Formula	Symmetry	Case	experiment	Method	Remark	Result
Sc<sub>3</sub>Al<sub>2</sub>InN<sub>6</sub>	Cm	-	-	HSE06 hybrid DFT	doubtful: it includes the strain energy of another functional's geometry	energy of mixing from ScInN2 and ScAlN2 in the Cm structure 64.68 meV/atom
Ti(0001)	P6/mmm	12.1-Å-thick slab	-	DFT (PBEsol)	-	density of states within about 0.2 eV of the Fermi level 0.970 states/eV per atom
Ag<sub>2</sub>CuSn	P2<sub>1</sub>/m	-	-	PET-OMAD-S (machine-learned potential)	-	shear modulus (Hill average) 27.59 GPa; Young's modulus (Hill average) 75.82 GPa
hcp Y	P63/mmc	(10-11) surface, 13.6 Å film	Y (P63/mmc): work function = 3.1 eV (photoelectric measurement)	r2SCAN meta-GGA	-	work function 3.21 eV
ordered InSb<sub>0.25</sub>As<sub>0.75</sub>	I-42m	-	-	PET-MAD-S 1.6 (machine-learned potential)	-	formation energy -0.02 eV per atom
Mg<sub>3</sub>S<sub>2</sub>Se	P3m1	P dopant on a S site (site 2 of 2), 1 out of 8	-	DFT (PBEsol)	-	net spin moment of the cell 0.997 μB; largest spin moment on one atom 0.290 μB
Ba<sub>2</sub>SrZr<sub>3</sub>O<sub>9</sub>	P4/mmm	La dopant on a Ba site, 1 out of 4	-	DFT (PBE)	doubtful	substitution energy 0.87 eV
Nb<sub>2</sub>AlC MAX phase	-	neutral C self-interstitial, 32 atoms per supercell	-	DFT (PBE)	-	largest shift of a host atom 0.179 Å
ordered ThAs<sub>0.75</sub>P<sub>0.25</sub>	Im-3m	-	-	PET-MAD-S 1.6 (machine-learned potential)	-	volume 23.7 Å³ per atom
KHg<sub>2</sub>	-	(110) slab, approx. thickness 9 Å, Zn instead of the outermost Hg	-	DFT (PBEsol)	-	mean distance to the nearest neighbour 2.990 Å; height between the outermost atoms 7.117 Å; distance from a replaced site to the nearest atom of the rest of the film 2.697 Å
Pd2Ni3	Immm	(001) surface, 13.3 Å film	-	MEAM (force field)	-	surface energy 1.82 J/m²
Mg<sub>2</sub>ZnO<sub>3</sub>	P3m1	-	-	r2SCAN meta-GGA	-	lattice constant a 3.268 Å; lattice constant c 15.31 Å